{"formula": "Cs6OTe2", "sg": "Fm-3m", "xc": "SevenNet-l3i5 (machine-learned potential)", "modulus of rigidity (Hill average) [GPa]": 6.37, "Young's modulus (Voigt–Reuss–Hill average) [GPa]": 16.54, "elastic tensor component C11 [GPa]": 21.88, "elastic tensor component C12 [GPa]": 9.58, "elastic tensor component C44 [GPa]": 6.51, "isotropic Poisson ratio (VRH)": 0.299}
{"formula": "ordered Zn0.8Cd0.2S", "sg": "I-4m2, #119", "xc": "PET-OMAD-S (machine-learned potential)", "modulus of rigidity (Hill average) [GPa]": 29.21, "Young's modulus (Voigt–Reuss–Hill average) [GPa]": 77.23, "elastic tensor component C11 [GPa]": 119.3, "elastic tensor component C12 [GPa]": 35.67, "elastic tensor component C13 [GPa]": 60.54, "elastic tensor component C33 [GPa]": 98.37}
{"formula": "titanium orthosilicate (TiSiO4)", "sg": "I-4, #82", "xc": "SevenNet-l3i5 (machine-learned potential)", "modulus of rigidity (Hill average) [GPa]": 24.25, "Young's modulus (Voigt–Reuss–Hill average) [GPa]": 67.49, "elastic tensor component C11 [GPa]": 141.3, "elastic tensor component C12 [GPa]": 76.73, "elastic tensor component C13 [GPa]": 93.31, "elastic tensor component C33 [GPa]": 125.0}
{"formula": "GaSbO4", "sg": "F-43m", "xc": "MACE-MPA-0 (machine-learned potential)", "modulus of rigidity (Hill average) [GPa]": 16.36, "Young's modulus (Voigt–Reuss–Hill average) [GPa]": 45.65, "elastic tensor component C11 [GPa]": 82.51, "elastic tensor component C12 [GPa]": 67.24, "elastic tensor component C44 [GPa]": 27.08, "isotropic Poisson ratio (VRH)": 0.395}
{"formula": "PtCu2In", "sg": "P4/mmm, #123", "xc": "MACE-MPA-0 (machine-learned potential)", "modulus of rigidity (Hill average) [GPa]": 50.08, "Young's modulus (Voigt–Reuss–Hill average) [GPa]": 133.9, "elastic tensor component C11 [GPa]": 185.6, "elastic tensor component C12 [GPa]": 126.3, "elastic tensor component C13 [GPa]": 109.8, "elastic tensor component C33 [GPa]": 175.0}
{"formula": "CsAgMgTe2", "sg": "I-4m2, #119", "xc": "PET-OMat-S+D3(BJ) (machine-learned potential)", "modulus of rigidity (Hill average) [GPa]": 12.76, "Young's modulus (Voigt–Reuss–Hill average) [GPa]": 32.49, "elastic tensor component C11 [GPa]": 48.89, "elastic tensor component C12 [GPa]": 10.87, "elastic tensor component C13 [GPa]": 15.75, "elastic tensor component C33 [GPa]": 33.74}
{"formula": "Cd3InAlS6", "sg": "R3m, #160", "xc": "PET-OMat-S+D3(BJ) (machine-learned potential)", "modulus of rigidity (Hill average) [GPa]": 13.03, "Young's modulus (Voigt–Reuss–Hill average) [GPa]": 36.33, "elastic tensor component C11 [GPa]": 70.02, "elastic tensor component C12 [GPa]": 47.66, "elastic tensor component C13 [GPa]": 47.90, "elastic tensor component C33 [GPa]": 91.98}
{"formula": "LiGaGeSeS3", "sg": "P1, #1", "xc": "DFT-PBEsol", "modulus of rigidity (Hill average) [GPa]": 15.80, "Young's modulus (Voigt–Reuss–Hill average) [GPa]": 40.29, "isotropic Poisson ratio (VRH)": 0.275, "polycrystalline longitudinal sound velocity [km s⁻¹]": 3.838, "speed of sound (shear waves, polycrystal) [km s⁻¹]": 2.138}
{"formula": "MgNbIrZn", "sg": "F-43m, #216", "xc": "SevenNet-0 (machine-learned potential)", "modulus of rigidity (Hill average) [GPa]": 19.51, "Young's modulus (Voigt–Reuss–Hill average) [GPa]": 56.08, "elastic tensor component C11 [GPa]": 174.9, "elastic tensor component C12 [GPa]": 134.5, "elastic tensor component C44 [GPa]": 19.06, "isotropic Poisson ratio (VRH)": 0.437}
{"formula": "antimony telluride (Sb2Te3)", "sg": "Fdd2, #43", "xc": "DFT-PBEsol", "remark": "doubtful: it relaxed to a cell whose proportions differ from the given one's by over 8%", "modulus of rigidity (Hill average) [GPa]": 13.15, "Young's modulus (Voigt–Reuss–Hill average) [GPa]": 33.34, "isotropic Poisson ratio (VRH)": 0.268, "polycrystalline longitudinal sound velocity [km s⁻¹]": 2.524, "speed of sound (shear waves, polycrystal) [km s⁻¹]": 1.421, "Debye temperature (elastic) [K]": 148.4, "experimental value": "Sb2Te3 (R-3m): shear modulus = 18 GPa (polycrystal, 300 K, resonant ultrasound), Young's modulus = 45 GPa (polycrystal, 300 K, resonant ultrasound), longitudinal speed of sound = 2.95 km/s (polycrystal, 300 K, resonant ultrasound), transverse speed of sound = 1.75 km/s (polycrystal, 300 K, resonant ultrasound), Debye temperature = 160 K"}
{"formula": "NbTiSi2", "sg": "Amm2", "xc": "PET-MAD-S 1.6 (machine-learned potential)", "modulus of rigidity (Hill average) [GPa]": 103.9, "Young's modulus (Voigt–Reuss–Hill average) [GPa]": 257.8, "isotropic Poisson ratio (VRH)": 0.241, "polycrystalline longitudinal sound velocity [km s⁻¹]": 7.463, "speed of sound (shear waves, polycrystal) [km s⁻¹]": 4.361, "Debye temperature (elastic) [K]": 584.2}
{"formula": "TaCo2Sb2", "sg": "P-3m1", "xc": "PET-OMat-S (machine-learned potential)", "modulus of rigidity (Hill average) [GPa]": 17.71, "Young's modulus (Voigt–Reuss–Hill average) [GPa]": 43.93, "elastic tensor component C11 [GPa]": 151.7, "elastic tensor component C12 [GPa]": 40.75, "elastic tensor component C13 [GPa]": -8.34, "elastic tensor component C33 [GPa]": 21.60}
{"formula": "ZrAgSn", "sg": "I4mm, #107", "xc": "MACE-MPA-0 (machine-learned potential)", "modulus of rigidity (Hill average) [GPa]": 19.99, "Young's modulus (Voigt–Reuss–Hill average) [GPa]": 55.42, "elastic tensor component C11 [GPa]": 104.0, "elastic tensor component C12 [GPa]": 58.71, "elastic tensor component C13 [GPa]": 77.81, "elastic tensor component C33 [GPa]": 96.59}
{"formula": "ordered In0.5Ga0.5Al2N2P", "sg": "Cm, #8", "xc": "SevenNet-l3i5 (machine-learned potential)", "modulus of rigidity (Hill average) [GPa]": 39.16, "Young's modulus (Voigt–Reuss–Hill average) [GPa]": 103.7, "ω_max(Γ) of the simulation cell [cm⁻¹]": 585.4, "formation energy referenced to the P3m1 phases of InAl2N2P and GaAl2N2P [meV per atom]": 0.687, "isotropic Poisson ratio (VRH)": 0.324, "H_V (empirical estimate) [GPa]": 5.913}
{"formula": "Zr2Ti4CuAgN2", "sg": "I4/mmm", "xc": "PET-MAD-S 1.6 (machine-learned potential)", "modulus of rigidity (Hill average) [GPa]": 56.32, "Young's modulus (Voigt–Reuss–Hill average) [GPa]": 150.4, "ω_max(Γ) of the simulation cell [cm⁻¹]": 684.7, "isotropic Poisson ratio (VRH)": 0.335, "polycrystalline longitudinal sound velocity [km s⁻¹]": 5.970, "speed of sound (shear waves, polycrystal) [km s⁻¹]": 2.971}
{"formula": "MgGeSb2O8", "sg": "C2/m", "xc": "MACE-MPA-0+D3(BJ) (machine-learned potential)", "modulus of rigidity (Hill average) [GPa]": 36.26, "Young's modulus (Voigt–Reuss–Hill average) [GPa]": 93.71, "isotropic Poisson ratio (VRH)": 0.292, "polycrystalline longitudinal sound velocity [km s⁻¹]": 4.859, "speed of sound (shear waves, polycrystal) [km s⁻¹]": 2.632, "Debye temperature (elastic) [K]": 377.9}
{"formula": "LiIrTe2", "sg": "P-3m1", "xc": "DFT (LDA)", "modulus of rigidity (Hill average) [GPa]": 41.20, "Young's modulus (Voigt–Reuss–Hill average) [GPa]": 101.0, "elastic tensor component C11 [GPa]": 167.6, "elastic tensor component C12 [GPa]": 59.10, "elastic tensor component C13 [GPa]": 36.85, "elastic tensor component C33 [GPa]": 52.47}
{"formula": "BaMgAg2Si", "sg": "I-4m2, #119", "xc": "PET-MAD-S 1.6 (machine-learned potential)", "modulus of rigidity (Hill average) [GPa]": 22.95, "Young's modulus (Voigt–Reuss–Hill average) [GPa]": 60.16, "elastic tensor component C11 [GPa]": 94.04, "elastic tensor component C12 [GPa]": 23.65, "elastic tensor component C13 [GPa]": 40.93, "elastic tensor component C33 [GPa]": 77.40}
{"formula": "ordered K1.5Na0.5N2Cl", "sg": "Cm, #8", "xc": "PET-MAD-S 1.6 (machine-learned potential)", "modulus of rigidity (Hill average) [GPa]": 12.00, "Young's modulus (Voigt–Reuss–Hill average) [GPa]": 29.95, "ω_max(Γ) of the simulation cell [cm⁻¹]": 1946, "formation energy referenced to the C2/m phases of K2N2Cl and Na2N2Cl [meV per atom]": 13.41, "isotropic Poisson ratio (VRH)": 0.248, "polycrystalline longitudinal sound velocity [km s⁻¹]": 4.195}
{"formula": "Sr2ScAgF8", "sg": "I4/mmm, #139", "xc": "DFT-PBEsol", "modulus of rigidity (Hill average) [GPa]": 26.75, "Young's modulus (Voigt–Reuss–Hill average) [GPa]": 72.46, "elastic tensor component C11 [GPa]": 124.7, "elastic tensor component C12 [GPa]": 65.32, "elastic tensor component C13 [GPa]": 53.49}
{"formula": "MoNi2", "sg": "Fd-3m, #227", "xc": "PET-OMat-S (machine-learned potential)", "modulus of rigidity (Hill average) [GPa]": 113.4, "Young's modulus (Voigt–Reuss–Hill average) [GPa]": 292.6, "elastic tensor component C11 [GPa]": 382.3, "elastic tensor component C12 [GPa]": 156.9, "elastic tensor component C44 [GPa]": 114.0, "isotropic Poisson ratio (VRH)": 0.290}
{"formula": "TiNbC2", "sg": "Pmm2", "xc": "MACE-MPA-0 (machine-learned potential)", "remark": "doubtful: the cell is unstable against strain in DFT", "modulus of rigidity (Hill average) [GPa]": 50.40, "Young's modulus (Voigt–Reuss–Hill average) [GPa]": 142.8, "isotropic Poisson ratio (VRH)": 0.416, "polycrystalline longitudinal sound velocity [km s⁻¹]": 7.641, "speed of sound (shear waves, polycrystal) [km s⁻¹]": 2.890, "Debye temperature (elastic) [K]": 434.6}
{"formula": "TaRhGe", "sg": "F-43m, #216", "xc": "DFT-PBEsol", "modulus of rigidity (Hill average) [GPa]": 76.95, "Young's modulus (Voigt–Reuss–Hill average) [GPa]": 204.8, "elastic tensor component C11 [GPa]": 274.1, "elastic tensor component C12 [GPa]": 165.9, "elastic tensor component C44 [GPa]": 97.49}
{"formula": "InGeO3", "sg": "P-31m", "xc": "MACE-MPA-0 (machine-learned potential)", "modulus of rigidity (Hill average) [GPa]": 46.10, "Young's modulus (Voigt–Reuss–Hill average) [GPa]": 119.7, "elastic tensor component C11 [GPa]": 173.8, "elastic tensor component C12 [GPa]": 74.12, "elastic tensor component C13 [GPa]": 59.27, "elastic tensor component C33 [GPa]": 160.3}
{"formula": "ordered CdGeAs1.5P0.5", "sg": "C2, #5", "xc": "PET-MAD-S 1.6 (machine-learned potential)", "modulus of rigidity (Hill average) [GPa]": 30.04, "Young's modulus (Voigt–Reuss–Hill average) [GPa]": 77.88, "ω_max(Γ) of the simulation cell [cm⁻¹]": 346.0, "formation energy referenced to the I-42d phases of CdGeP2 and CdGeAs2 [meV per atom]": 1.907, "isotropic Poisson ratio (VRH)": 0.296, "polycrystalline longitudinal sound velocity [km s⁻¹]": 4.425}
{"formula": "Ti2N2O", "sg": "I4/mmm", "xc": "vdW-DF3-opt1", "modulus of rigidity (Hill average) [GPa]": 40.82, "Young's modulus (Voigt–Reuss–Hill average) [GPa]": 113.8, "elastic tensor component C11 [GPa]": 214.6, "elastic tensor component C12 [GPa]": 189.8, "elastic tensor component C13 [GPa]": 136.6}
{"formula": "CrFe4", "sg": "I4/mmm", "xc": "PET-OMat-S (machine-learned potential)", "modulus of rigidity (Hill average) [GPa]": 80.07, "Young's modulus (Voigt–Reuss–Hill average) [GPa]": 202.1, "elastic tensor component C11 [GPa]": 198.0, "elastic tensor component C12 [GPa]": 103.2, "elastic tensor component C13 [GPa]": 113.4, "elastic tensor component C33 [GPa]": 220.3}
{"formula": "CaMgBi", "sg": "I4/mmm", "xc": "PET-OMAD-S (machine-learned potential)", "modulus of rigidity (Hill average) [GPa]": 22.31, "Young's modulus (Voigt–Reuss–Hill average) [GPa]": 56.09, "elastic tensor component C11 [GPa]": 66.11, "elastic tensor component C12 [GPa]": 34.49, "elastic tensor component C13 [GPa]": 16.68, "elastic tensor component C33 [GPa]": 78.30}
{"formula": "AlLaNi2As2", "sg": "P-3m1, #164", "xc": "SevenNet-0 (machine-learned potential)", "remark": "doubtful: the cell is unstable against strain in DFT", "modulus of rigidity (Hill average) [GPa]": 19.49, "Young's modulus (Voigt–Reuss–Hill average) [GPa]": 54.87, "elastic tensor component C11 [GPa]": 151.5, "elastic tensor component C12 [GPa]": 78.82, "elastic tensor component C13 [GPa]": 74.38, "elastic tensor component C33 [GPa]": 132.0}
{"formula": "GaAl2PAs2", "sg": "Imm2, #44", "xc": "DFT-PBEsol", "modulus of rigidity (Hill average) [GPa]": 42.88, "Young's modulus (Voigt–Reuss–Hill average) [GPa]": 108.2, "isotropic Poisson ratio (VRH)": 0.262, "H_V (empirical estimate) [GPa]": 6.476, "polycrystalline longitudinal sound velocity [km s⁻¹]": 5.889}
{"formula": "K2SrCdBiSb", "sg": "I212121", "xc": "SevenNet-l3i5 (machine-learned potential)", "modulus of rigidity (Hill average) [GPa]": 6.92, "Young's modulus (Voigt–Reuss–Hill average) [GPa]": 18.11, "isotropic Poisson ratio (VRH)": 0.309, "polycrystalline longitudinal sound velocity [km s⁻¹]": 2.380, "speed of sound (shear waves, polycrystal) [km s⁻¹]": 1.251, "Debye temperature (elastic) [K]": 123.8}
{"formula": "Zn2HgSe2Te", "sg": "Cm, #8", "xc": "SOGGA", "modulus of rigidity (Hill average) [GPa]": 18.63, "Young's modulus (Voigt–Reuss–Hill average) [GPa]": 50.16, "isotropic Poisson ratio (VRH)": 0.346, "polycrystalline longitudinal sound velocity [km s⁻¹]": 3.468, "speed of sound (shear waves, polycrystal) [km s⁻¹]": 1.681, "Debye temperature (elastic) [K]": 190.1}